First-principles data

According to PBE, a (110) slab of Fe1 Ru1 (Pm-3m) (4.2 Å slab) has a magnetic moment of 1.37 μB/atom.

According to PBEsol, the (110) surface of TiCrN2 (P4/mmm) (6.2 Å film) has a magnetic moment of 0.69 μB/atom.

According to r2SCAN, a thin (001)-oriented layer of B4 Fe2 Mo1 (t ≈ 12 Å, outermost Fe atoms replaced with Os) has a magnetic moment of 0.10 μB/atom.

According to r2SCAN, a (100) slab of Co1 Cu2 (I4/mmm) (4.9 Å slab) has a magnetic moment of 0.62 μB/atom.

According to PBE, neodymium gallate (R-3c) has a magnetic moment of 0.60 μB/atom.

According to PBEsol, a (111) slab of L12 Pd3Fe (Pm-3m) (8.8 Å slab) has a magnetic moment of 1.05 μB/atom.

According to MS2, Cu1 Fe1 Y3 (P63/m) has a magnetic moment of 0.10 μB/atom.

According to LDA+U, a two-dimensional structure of Cr1 Ge1 Te3 (R-3) (2-layer) has a magnetic moment of 0.60 μB/atom.

According to PBE, a (110) slab of Ni3 Pd2 (I4/mmm) (3.8 Å slab) has a magnetic moment of 0.56 μB/atom.

At the RPBE level, the (110) surface of MoCoSi (F-43m) (3.9 Å film) shows a magnetic moment of 0.00 μB/atom.

At the LDA level, a (100) slab of manganese phosphide (Pnma) (10.3 Å slab) shows a magnetic moment of 0.88 μB/atom.

At the PBEsol level, a (100) slab of O4 Ti1 V1 (P-421m) (6.8 Å slab) shows a magnetic moment of 0.16 μB/atom.

According to r2SCAN+rVV10, a sheet of MnNiCl2Br2 (C2/m) (2 layers) has a magnetic moment of 1.17 μB/atom.

At the r2SCAN level, a (100) slab of Gd1 Pd1 Ru1 Si2 (I-4m2) (4.1 Å slab) shows a magnetic moment of 1.44 μB/atom.

According to LDA (VWN), a two-dimensional structure of Ce2 I2 Te1 (R-3m) (2-layer) has a magnetic moment of 0.45 μB/atom.

At the PBE+D3(BJ) level, Hf1 S4 V1 (P2/m) shows a magnetic moment of 0.17 μB/atom.

According to PBEsol, a (101) slab of As2 Ba1 Co2 (I4/mmm) (3.7 Å slab) has a magnetic moment of 0.35 μB/atom.

At the LDA level, a two-dimensional structure of Cl1 Fe2 P1 (P4mm) (1L) shows a magnetic moment of 1.25 μB/atom.

According to PBEsol, a (001) slab of B20 manganese monosilicide (6.7 Å slab) has a magnetic moment of 0.85 μB/atom.

At the WC level, the (110) surface of L10 NiFe (P4/mmm) (8.9 Å film) shows a magnetic moment of 1.71 μB/atom.

At the r2SCAN level, Ba1 Cu1 F4 (Cmc21) shows a magnetic moment of 0.17 μB/atom.

According to r2SCAN, Cu1 F4 In1 (Cmmm) has a magnetic moment of 0.03 μB/atom.

According to r2SCAN, a (110) slab of Cd1 Co1 Ir1 Si1 (P4mm) (6.0 Å slab) has a magnetic moment of 0.32 μB/atom.

According to r2SCAN, a thin (110)-oriented layer of Co1 Fe1 (t ≈ 10 Å, outermost Fe atoms replaced with Al) has a magnetic moment of 1.62 μB/atom.

According to LDA, Ag1 Au1 Ni2 (C2/m) has a magnetic moment of 0.19 μB/atom.

At the PBE level, O6 Sb1 Sr2 V1 (Amm2) shows a magnetic moment of 0.07 μB/atom.

At the PBE level, a (11-20) slab of iron palladium (R-3m) (4.0 Å slab) shows a magnetic moment of 1.70 μB/atom.

In experiments on Fe3 Sn1 (P63/mmc), the saturation moment per atom is 1.7 μB (single crystal, 2 K, SQUID magnetometry). According to RPBE, Fe3 Sn1 (Fm-3m) has a magnetic moment of 1.55 μB/atom.

At the PBE level, a (001) slab of K2NiF4-type Sr2FeO4 (18.7 Å slab) shows a magnetic moment of 0.47 μB/atom.

At the LDA level, S4 Sn1 V1 (P2/m) shows a magnetic moment of 0.09 μB/atom.

According to r2SCAN, a (10-10) slab of NiAs-type chromium monotelluride (7.0 Å slab) has a magnetic moment of 2.00 μB/atom.

According to PBEsol, vanadium(II) fluoride (P42/mnm) has a magnetic moment of 1.00 μB/atom.